Simulation summary

optB86b-vdW gives ordered SnS0.5Se0.5 (11-20) in R-3m (d_slab = 4.1 Å) an ionization energy of 4.97 eV.
PBE predicts that half-Heusler NiMnSb in F-43m has a formation energy of -0.21 eV per atom.
Measurements on bulk CdCl2 (R-3m) find a band gap of 6.4 eV (single crystal, near-normal-incidence reflectance). HSE06 predicts that the (001) surface of CdCl2 in Pnnm (5.8 Å film) has a calculated band gap of 3.69 eV.
rVV10 gives the (100) surface of VCo2NiSi2 in Pmn21 (7.3 Å film) a density of states within about 0.2 eV of the Fermi level of 0.730 states/eV per atom.
r2SCAN+rVV10 predicts that a niobium atom occupying a molybdenum lattice site (NbMo) in MoRu in P-6m2 (1 out of 18) has a substitution energy of -0.07 eV.
WC gives LaAgSb2 in P4/nmm a density of states within about 0.4 eV of the Fermi level of 0.280 states/eV per atom.
PBE predicts that a (11-20)-oriented film of LaLuO3 (about 8 Å thick, orientation given in the ordered crystal's axes, with aluminum in place of the outermost lanthanum) has an electron affinity of 2.96 eV.
r2SCAN gives a zirconium atom occupying a scandium lattice site (ZrSc) (site 2 of 2) in Sc6CdIn in P-6m2 (1 out of 18) a substitution energy of 0.23 eV.
LDA predicts that an iron atom occupying a platinum lattice site (FePt) (site 2 of 3) in Pt3SeS5 in P3m1 (x_Fe = 8.33%) has a density of states within about 0.4 eV of the Fermi level of 0.220 states/eV per atom, a spin polarisation near the Fermi level of -25.06 %, a net spin moment of the cell of 1.259 μB and a largest spin moment on one atom of 1.118 μB.
r2SCAN gives an arsenic atom occupying a germanium lattice site (AsGe) (site 3 of 3) in ordered Ge0.1875Si0.8125 in R3m (1 out of 6) a lattice constant a of 7.752 Å, a lattice constant c of 18.92 Å, a mean distance from the doped site to its 4 nearest neighbours of 2.445 Å and a change in volume per atom of -0.205 %.
r2SCAN predicts that a neutral missing hydrogen atom (VH) in α-MgH2 (48 atoms per supercell) has a mean outward shift of the defect site's first shell of neighbours of 0.006 Å and a largest shift of a host atom of 0.026 Å.
r2SCAN gives a sheet of ZrSn2Se6 an electron effective mass of 0.53 electron masses.
PBE gives MoGeSi in P21/m a formation energy of -0.31 eV per atom.
PET-OMat-S (machine-learned potential) gives PdNiSi2 in P4mm (remark: without LO-TO splitting) a highest zone-center phonon of 374 cm⁻¹.
PBE predicts that Hf3WO8 in P1 has a formation energy of -2.92 eV per atom.
r2SCAN predicts that HfZrC (1 0 0) in Pmn21 (d_slab = 8.3 Å) (remark: doubtful: it includes the strain energy of another functional's geometry) has a surface energy of 2.62 J/m².